crystal, space group, case, theory, mean atomic volume [Å3/atom], experimental value
SnGe2O6, C222, -, PET-OMAD-S (machine-learned potential), 18.3, -
Al1 B1 N2, #8, -, rSCAN, 8.1, -
ordered CaTe0.5Se0.5, #99, ordered P4mm structure with 33% unlike-atom pairs, MACE-MPA-0 (machine-learned potential), 29.8, -
As1 Li2 N1 Pb1, #123, -, PET-OMAD-S (machine-learned potential), 16.0, -
O4 Ti1 V1, #109, -, DFT-PBE, 10.4, -
AgZn2OH3, P4/mmm, -, DFT-PBEsol, 11.0, -
NbN, Fm-3m, -, DFT-PBEsol, 10.5, volume = 10.57 Å³/atom (diffraction)
ordered Sc0.5Al0.5N, #26, ordered Pm structure with 67% unlike-atom pairs, SevenNet-l3i5 (machine-learned potential), 12.4, -
Al1 Br2 Cl2 Cu1, #8, -, PBE+D3(BJ), 23.2, -
Co3 Mn1, #221, -, MEAM (force field), 11.2, -
B2 RuTa, #221, -, SevenNet-l3i5 (machine-learned potential), 16.1, volume = 16.19 Å³/atom (diffraction)
C2 Ca1 O6 Zn1, #148, -, DFT-PBEsol, 10.7, -
Al4 Co3 Ni1, #146, -0.5% [11-20] uniaxial strain, CHGNet 0.3.0 (machine-learned potential), 12.1, -
neodymium oxysulfide, #164, -, DFT-PBEsol, 17.5, volume = 18.31 Å³/atom (diffraction)
Cd1 Li1 O2, #166, -, DFT-PBEsol, 10.7, -
TiReTe4, P-6m2, at 4 GPa, r2SCAN+rVV10, 24.7, -
Mo1 S8 W1 Zr2, #6, "biaxial ε_∥ = +1%, (001) plane", PBE+D3(BJ), 19.2, -
Cd2 Cu1 Ga1 S4, #8, -, DFT-PBE, 22.6, -
Cu7 In1 O4, #10, under 2 GPa, CHGNet 0.3.0 (machine-learned potential), 13.3, -
Nb1 O6 Sc1 Sr2, #38, "biaxial ε_∥ = +1.5%, (010) plane", MACE-MPA-0 (machine-learned potential), 14.2, -
h-scandium mononitride, #194, -, DFT-PBEsol, 13.1, ScN (Fm-3m): volume = 10.94 Å³/atom (diffraction)
H4 Mg1 O4 Zn1, #12, +1.5% [010] uniaxial strain, DFT (LDA), 7.4, -
C2 Hf1 Si2 Sn1, #156, -, DFT-PBEsol, 14.8, -
SnSi2O6, C222, -, DFT-PBEsol, 16.2, -